Formula & Symmetry & System & Theory & Magnetic moment [μ_B/atom] & experimental value \\
\hline
EuZn$_{2}$Sb$_{2}$ & P$\bar{3}$m1, trigonal & at a pressure of 6 GPa & GGA-PBE & 1.4 & EuZn2Sb2 (trigonal CaAl2Si2-type, P-3m1) at ambient pressure: saturation moment per atom 1.44 μB (single crystal, in a saturating field, 2 K, SQUID magnetometry) \\